First-principles data

## Hf3ZrC4 (P4/mmm), neutral C vacancy (next to 5 Hf and 1 Zr), 32-atom cell
HISS results
density of states within about 0.4 eV of the Fermi energy: 0.131 states/eV per atom

## Hf2ZrCrN4 (hafnium zirconium chromium nitride) (Pmmm, no. 47)
r2SCAN+rVV10 results
mean atomic volume: 11.1 Å³ per atom

## CsScS2 (cesium scandium sulfide) (P63/mmc, no. 194)
DFT-PBEsol results
conduction-band effective mass: 0.52 m_0

## Zr-Mo-Al compound ZrMoAl6 (P4/mmm, no. 123)
vdW-DF3-opt2 results
density of states within about 0.4 eV of the Fermi energy: 0.404 states/eV per atom

## Hf-Zr-Co compound HfZr2Co3 (P-3m1, no. 164), (10-10) facet, 11.5 Å slab
DFT-PBEsol results
remark: doubtful
magnetic moment: 0.09 μB/atom

## Rh-Cu compound RhCu5 (Cmmm, no. 65)
DFT-r2SCAN results
cell length a: 3.693 Å
b: 10.68 Å
cell parameter along the c axis: 3.623 Å
density: 9.780 g/cm³
mean distance to the closest neighbouring atom: 2.519 Å
minimum atomic pair distance r_min: 2.498 Å

## Pd2AgZn6 (P-62m)
SevenNet-0 (machine-learned potential) results
remark: without LO-TO splitting
highest optical phonon frequency at Γ: 172 cm⁻¹

## SrRhCoSi2 (I-4m2), neutral Co vacancy, 25-atom cell, from the pure elements
r2SCAN+rVV10 results
ΔEf: 1.70 eV

## L12 MnNi3 (Pm-3m, no. 221), platinum substituting for nickel (Pt_Ni), substitution level 1/24
DFT-r2SCAN results
cell length a: 3.567 Å
doped-site bond distance d_avg, averaged over the 12 nearest neighbours: 2.568 Å
relative change in mean atomic volume: 1.631 %

## Ta2NbSi2 (tantalum niobium silicide) (P4/mbm, no. 127), (100) facet, 10.0 Å slab
DFT (LDA) results
remark: doubtful: it includes the strain energy of another functional's geometry
specific surface energy: 2.92 J/m²

## Ta4Nb3C7 (tantalum niobium carbide) (R-3m, no. 166)
DFT-r2SCAN results
density of states within about 0.4 eV of the Fermi energy: 0.327 states/eV per atom

## La-In compound La3In2 (Immm, no. 71), (010) facet, 7.4 Å slab
mBEEF results
theoretical band gap Eg: 0.00 eV

## Sc4In2O (I4/mmm), (001) surface, 15.1 Å film
vdW-DF results
density of states within about 0.2 eV of the Fermi energy: 0.583 states/eV per atom

## MnP2Rb2S6 (P21/c, no. 14), (010) facet, 18.3 Å slab
DFT-PBEsol results
largest local magnetic moment (spin contribution): 4.315 μB

## PbSnO3 (C2/m), (100) surface, 18.8 Å film
MVS results
theoretical Eg^dir: 2.378 eV
experiment: bulk PbSnO3 (Fd-3m): band gap = 2.8 eV (powder, UV-vis diffuse reflectance)

## Ta-Co compound Ta2Co (I4/mcm, no. 140), aluminum substituting for cobalt (Al_Co), substitution level 1/8
DFT-r2SCAN results
remark: doubtful: the average over energy may be far from the value at the Fermi level itself, and can even change the other way
density of states within about 0.4 eV of the Fermi energy: 0.904 states/eV per atom

## Pb3Hf2SnO9 (lead hafnium tin oxide) (P3m1, no. 156), phosphorus substituting for oxygen (P_O) (site 2 of 3), substitution level 1/18
DFT-PBEsol results
remark: doubtful
theoretical widest DOS gap near the Fermi level EF: 0.537 eV

## At3La, bromine substituting for astatine (Br_At) (2-fold site) in a sheet, substitution level 1/24
DFT-HSE06 results
valence band maximum below the vacuum level: 6.11 eV

## TaTe2 (tantalum ditelluride), nanosheet
DFT-r2SCAN results
theoretical ε(lowest unoccupied) − ε(highest occupied): 0.000 eV

## O3SbTl (R-3, no. 148), fluorine substituting for oxygen (F_O), substitution level 1/18
r2SCANh results
remark: doubtful
theoretical widest DOS gap near the Fermi level EF: 1.591 eV

## Fe-Co compound Fe4Co3, thin film exposing the (001) face, thickness ≈ 10 Å, indexed as {100} in the underlying cubic cell, Ru substituted for the outermost Fe
DFT-PBEsol results
electron spin polarization in an energy window around EF: -18.76 %
largest local magnetic moment (spin contribution): 2.775 μB

## Sr3RhN3 (strontium rhodium nitride) (P63/m, no. 176), indium substituting for rhodium (In_Rh), substitution level 1/4
DFT-HSE06 results
substitution energy E_sub: 0.81 eV

## wurtzite indium arsenide (P63mc, no. 186)
DFT-r2SCAN results
cell length a: 4.311 Å
cell parameter along the c axis: 7.082 Å
experiment: a = 4.274 Å (wurtzite)

## Au-Ag compound Au5Ag2 (C2/c, no. 15), (001) facet, 11.2 Å slab
EAM (force field) results
specific surface energy: 1.17 J/m²